Simulation summary

alpha-AlO(OH)
functional: r²SCAN+rVV10
bulk modulus: 160 GPa
observed: bulk modulus 145.3 GPa (ultrasonics by Haussühl)